Q: What does r²SCAN give for ellisite (Tl3AsS3) (space group R3m)?
A: The volume is 27.6 Å³ per atom.
In the lab, it shows a volume of 26.41 Å³/atom (diffraction).

Task: estimate the GW (G₀W₀@PBE) result for rhombohedral KGeI3 (space group R3m, no. 160).
Answer: theoretical band gap 1.65 eV